Calculated properties

Al5Ag (Pmma) by HSE06 hybrid DFT → theoretical bandgap energy 0.00 eV
ordered Sn$_{0.5}$Si$_{0.125}$Ge$_{0.375}$ (R3m), -1.5% uniaxial deformation along [0001] by r2SCAN meta-GGA → cell volume per atom 28.2 Å3/atom
GaRuMn$_{2}$N (P4/mmm) by PBEsol+SOC → magnetic moment 0.86 μ_B/atom
BiIn$_{2}$Cu$_{6}$Sb (P$\bar{6}$m2) by vdW-DF → DOS within ~0.2 eV of E$_{F}$ 0.410 states/eV per atom
Al$_{2}$MgO$_{4}$ spinel (Fd$\bar{3}$m), -1.5% (110) biaxial strain by r2SCAN meta-GGA → average electron effective mass 0.40 m₀
Mo4MnGaSe8 (F-43m) by GGA-PBEsol → DOS within ~0.4 eV of E$_{F}$ 0.455 states/eV per atom, DOS spin polarization near E$_{F}$ -74.63 %, max. atomic spin moment m$_{s}$ 2.743 μB
SnZrS$_{2}$Se$_{2}$, 2D form, under an in-plane biaxial strain of -1% by r²SCAN+rVV10 (remark: doubtful) → E$_{vac}$ − E$_{CBM}$ 6.26 eV
RhCo3Ni2Cu6 (I4/mmm) by r2SCAN meta-GGA → magnetic moment 0.69 μ_B/atom
SnZn$_{2}$La$_{5}$ (I4/mcm) by r2SCAN meta-GGA → cell volume per atom 30.8 Å3/atom [measured: volume 31.06 Å³/atom (293 K, diffraction)]
CdCu$_{2}$SrSb$_{2}$ (P$\bar{3}$m1) by GGA-PBEsol → E$_{form}$ -0.31 eV/atom
ordered Hf$_{0.5}$Ti$_{0.5}$O$_{2}$ (P$\bar{4}$2$_{1}$m), +0.5% (001) biaxial strain by GGA-PBEsol (remark: doubtful) → average electron effective mass 3.29 m₀
RuMo$_{2}$Ti$_{2}$ (I4/mmm), +2.4% uniaxial deformation along [100] by TPSS → cell volume per atom 15.3 Å3/atom
monoclinic CuO (C2/c) by r2SCAN meta-GGA → DOS within ~0.4 eV of E$_{F}$ 0.565 states/eV per atom
HfCa$_{2}$O$_{4}$ (I4/mmm) by vdW-DF3-opt2 → hole eff. mass (directional harmonic avg.) 1.380 m₀
Sr2LaMn2O7 (I4mm), spins ferromagnetic by r2SCAN meta-GGA → magnetic moment 0.58 μ_B/atom
In$_{3}$Au$_{3}$Ni$_{3}$Pd (P3m1), -0.8% (0001) biaxial strain by r2SCAN meta-GGA → relative change in the (0001) interplanar spacing 0.639 %